formula & space group & method & volume [Å³ per atom] & experiment \\
\hline
LaCoBeP2 & No. 119 & r²SCAN & 15.7 & - \\
PrPd5Al2 & No. 139 & r²SCAN & 16.4 & - \\
TaHgPbBi & P4/nmm & r²SCAN & 26.1 & - \\
Ti$_{28}$Al$_{16}$N$_{17}$ & P3m1, no. 156 & r²SCAN & 12.8 & - \\
Nb$_{4}$N$_{5}$ & I4/m, no. 87 & r²SCAN & 11.2 & volume 11.28 Å³/atom (diffraction) \\
ZrCu$_{2}$ & I4/mmm, no. 139 & PBE & 15.6 & - \\
alpha-PdCl$_{2}$ & Pnnm, no. 58 & r2SCAN+rVV10 & 22.4 & volume 23.33 Å³/atom (diffraction) \\
Rb$_{2}$AgYF$_{6}$ & I4/m, no. 87 & r²SCAN & 18.4 & - \\
GaONCl$_{4}$ & P1, no. 1 & r2SCAN+D4 & 25.2 & - \\
CaTe$_{3}$ & P2$_{1}$/m, no. 11 & optB86b-vdW & 30.9 & - \\
Ti$_{4}$Cu$_{3}$ & P6/mmm, no. 191 & r²SCAN & 14.4 & - \\
BiI3 & P6322 & r2SCAN+rVV10 & 41.6 & BiI3 (R-3): volume 42.23 Å³/atom (diffraction) \\